First-principles data

* CFeRuTe [Pmn2_1], nanosheet, 2 layers thick: PBE+D3(BJ) cleaving energy 0.65 J/m2
* CsRbSnCl6 [F-43m]: PBEsol (remark: doubtful) orientationally averaged effective hole mass (harmonic average) 1.540 mₑ
* CdHgZnTe3 [Cm]: PBE polycrystalline shear modulus in the Voigt-Reuss-Hill approximation 15.62 GPa, Young's modulus (Voigt–Reuss–Hill average) 41.05 GPa, Poisson's ratio from the Hill-averaged bulk and shear moduli 0.314, aggregate compressional wave velocity VP 3.055 km/s, isotropic aggregate VS 1.589 km/s, Debye temperature from elastic constants 163.3 K
* ordered Ta0.5Nb0.5C [R-3m]: PBEsol density of states within about 0.2 eV of the Fermi energy 0.336 states/eV per atom, mean Fermi velocity ⟨vF⟩ 7.664 10⁵ m/s
* Sb2SeTe2 [P2_1/m]: PBE K0 14 GPa; vs measured: Sb2SeTe2 (R-3m): bulk modulus = 44 GPa (powder, high-pressure X-ray diffraction)
* Janus PtSSe [P3m1]: LDA (remark: doubtful) density of states within about 0.2 eV of the Fermi energy 0.181 states/eV per atom
* Ag3Mg (100) surface [I4/mmm], 4.1 Å thin film: PBEsol mean NN distance 2.818 angstrom, slab thickness between the outermost nuclei 2.167 angstrom, min. internuclear distance 2.801 angstrom
* Cl2Ga (001) surface [Pnna], 4.7 Å thin film: PBEsol mean NN distance 2.292 angstrom, slab thickness between the outermost nuclei 3.508 angstrom, min. internuclear distance 2.187 angstrom
* anatase TiO2 [I41/amd], (100) surface, 5.7 Å film: PBE mean NN distance 1.868 angstrom, slab thickness between the outermost nuclei 4.439 angstrom, min. internuclear distance 1.801 angstrom
* CoNa2O4Sn [C2/m]: PBE magnetic moment per atom 0.38 μ_B/atom
* PtNiSi2 [Pmc21]: PBEsol electronic density of states at the Fermi level N(EF) 0.241 states/eV per atom
* C3NTi4 [Pm-3m], neutral N-site vacancy, 32-atom supercell, referenced to the pure elements: r2SCAN defect formation energy 3.30 eV
* CdHg3MgTe6Zn [P1]: LDA average distance from Mg to its 4 nearest neighbors 2.751 angstrom
* ilmenite-type MnO3Ti, neutral Mn-site vacancy, 40-atom supercell: PBEsol average outward movement of the atoms coordinating the defect site 0.154 angstrom, maximum displacement of a host atom from its unrelaxed position 0.192 angstrom
* ordered W0.5Mo0.5SSe [P-3m1], Nb replacing W, 1 of 6 replaced: r2SCAN+D3(BJ) substitution energy -1.07 eV
* GaLaO6Sc2 [R3]: r2SCAN atomic volume 12.0 Å³/atom
* Cd3Se2Te (10-10) surface [P6_3mc], 3.8 Å thin film: PBEsol EA 3.84 eV
* C54 TiGe2 [Fddd], (100) surface, 3.8 Å film: optB88-vdW work function Φ 3.98 eV
* ClY, nanosheet: AM05 work function Φ 4.63 eV
* HSn2, nanosheet: PBEsol EA 4.14 eV
* NbW6 [Fmmm]: SCAN calculated band gap 0.00 eV
* CGeSi2 (010) surface [Cm], 6.9 Å thin film: PET-OMAD-S (machine-learned potential) surface formation energy 0.93 J/m2
* ordered Hf0.5Zr0.5Si (010) surface [P2_1/m], 3.8 Å thin film: PW91 (remark: doubtful: it includes the strain energy of another functional's geometry) surface formation energy 1.93 J/m2
* galena (PbS) [Fm-3m], (110) surface, 12.5 Å film: MS2 EA 3.46 eV; vs measured: PbS (Fm-3m): electron affinity = 4.6 eV (300 K)